Computed values

La<sub>2</sub>O<sub>2</sub>Zn (space group I4/mmm) by DFT (r2SCAN) -> computed band gap 0.00 eV
Zn2GeS4 (space group I-42m) by hybrid DFT (HSE06) -> computed band gap 3.61 eV
Cu<sub>2</sub>RbS<sub>4</sub>V (space group Ama2) by an optimally tuned hybrid with spin-orbit coupling -> computed band gap 2.52 eV; vs expt.: band gap 1.45 eV (optical measurement)
NaBeSb (space group P63/mmc) by an optimally tuned hybrid with spin-orbit coupling -> computed band gap 1.49 eV
Pt2AlO6 (space group Pnnm) by hybrid DFT (HSE06) -> computed band gap 0.00 eV
sulvanite copper niobium sulfide by DD-r²SCANH with spin-orbit coupling -> computed band gap 2.87 eV
ZrVO4 (space group P2/c) by hybrid DFT (HSE06) -> computed band gap 2.36 eV
Ti3Ga2N (space group P4132) by DFT (r2SCAN) -> computed band gap 0.00 eV
CuBe2GaSe4 (space group I-42m) by hybrid DFT (HSE06) -> computed band gap 2.78 eV
Cd<sub>2</sub>MgS<sub>3</sub> (space group Cmc2<sub>1</sub>) by hybrid DFT (HSE06) -> computed band gap 2.98 eV
BeCaSe<sub>2</sub> (space group Fdd2) by hybrid DFT (HSE06) -> computed band gap 3.14 eV
Y3WO7 (space group C2221) by hybrid DFT (HSE06) -> computed band gap 1.34 eV
Ba<sub>2</sub>O<sub>5</sub>Sc<sub>2</sub> (space group Pbam) by DD-r²SCANH with spin-orbit coupling -> computed band gap 5.06 eV
Ga<sub>2</sub>Mg<sub>2</sub>S<sub>3</sub>Se<sub>2</sub> (space group P-3m1) by G0W0 with spin-orbit coupling -> computed band gap 3.01 eV
LaO<sub>9</sub>V<sub>3</sub> (space group P2<sub>1</sub>/m) by hybrid DFT (HSE06) -> computed band gap 4.34 eV
Ge2MoO5 (space group P21/c) by DFT (r2SCAN) -> computed band gap 1.85 eV
Fe<sub>4</sub>RhSn (space group P4/mmm) by DFT (r2SCAN) -> computed band gap 0.00 eV
HgTe<sub>3</sub>Zn<sub>2</sub> (space group Cc) by hybrid DFT (HSE06) -> computed band gap 1.37 eV
GeMg<sub>2</sub>N<sub>4</sub>Si (space group I-4) by G0W0 with spin-orbit coupling -> computed band gap 5.40 eV
orthorhombic-I hafnium(IV) oxide by HSE06+D3 -> computed band gap 6.05 eV; vs expt.: HfO2 (P21/c): band gap 5.9 eV
B<sub>2</sub>Ir<sub>5</sub>Sc<sub>2</sub>V (space group P4/mbm) by DFT (r2SCAN) -> computed band gap 0.00 eV
Bi2(SeO3)3 (space group P21/c) by r²SCAN+rVV10 -> computed band gap 3.95 eV
HfO<sub>4</sub>Zn<sub>2</sub> (space group C2/m) by hybrid DFT (HSE06) -> computed band gap 4.56 eV
Nb3Sb2Te5 (space group I-43m) by hybrid DFT (HSE06) -> computed band gap 1.25 eV